GGA-PBEsol run on MoRhCo2 (P3m1), (11-20) surface, 8.0 Å film finished: net magnetic moment = 0.81 μB/atom
TM run on Zr4CuSe4S4 (001) (F-43m, #216), 15.6 Å film finished: work function = 4.57 eV
MACE-MPA-0 (machine-learned potential) run on Sr4ZnIn3 (P4/mmm, #123) finished: volume = 33.2 Å³/atom
r²SCAN run on Hf2Zr6SiCN4 (C2, #5) finished: mean distance from C to its 6 nearest neighbours = 2.291 Å, mean distance from Si to its 6 nearest neighbours = 2.513 Å
r²SCAN run on K2PdH6 (Fm-3m, #225) finished: shear modulus (Hill average) = 9.69 GPa, Young's modulus (Hill average) = 24.48 GPa, elastic constant C11 = 29.55 GPa, elastic constant C12 = 11.04 GPa, elastic constant C44 = 9.99 GPa, Poisson's ratio (Hill average) = 0.263
HSE run on SrMg2H6 (P4/mmm) finished: computed widest gap near the Fermi level = 3.740 eV, computed gap between filled and empty levels = 3.740 eV
GGA-PBEsol run on NbCuTe2 (010) (P2_1/m, #11), 7.5 Å film finished: ionization energy = 4.52 eV
r²SCAN run on Y3ScGa2Se6 (Cm) finished: formation energy = -1.47 eV/atom
SCAN+rVV10 run on MgMoO4 (P4/nbm) finished: volume = 10.5 Å³/atom; vs observed: MgMoO4 (C2/m): volume = 13.23 Å³/atom (293 K, diffraction)
r²SCAN run on BaMg2PtAu (I4mm, #107), neutral carbon in an interstitial position, 25-atom cell, from the pure elements finished: formation energy = 1.67 eV
HSE run on ZrCrB (P4/nmm, #129), neutral zirconium vacancy, 24-atom cell finished: density of states within about 0.4 eV of the Fermi level = 0.391 states/eV per atom, spin polarisation near the Fermi level = 0.43 %, largest spin moment on one atom = 0.222 μB
HSE06+D3 run on InSb3STe5 (Cm, #8) finished: computed band gap = 0.60 eV
optB88-vdW run on GeSi7C7Sn (Cm, #8), neutral carbon vacancy (site 5 of 7), 48-atom cell, from the pure elements (remark: doubtful: it includes the strain energy of another functional's geometry) finished: formation energy = 1.31 eV
r2SCAN+D4 run on magnesium boronitride (0001) (P6_3/m, #176), 6.7 Å film finished: surface energy = 0.90 J/m2
r²SCAN run on La5Cu4Zn (110) (P4/mmm, #123), 10.2 Å film finished: computed band gap = 0.00 eV
PBE0 run on BaHgSnS4 (Ama2, #40), niobium dopant on a tin site, 1 in 4 (remark: doubtful: a hybrid seldom loses a moment, so this one has probably kept a false state from its start) finished: computed widest gap near the Fermi level = 1.926 eV, computed gap between filled and empty levels = 0.000 eV, net spin moment of the cell = 0.000 μB, largest spin moment on one atom = 0.000 μB; vs observed: undoped BaHgSnS4 (Ama2): band gap = 2.77 eV (powder)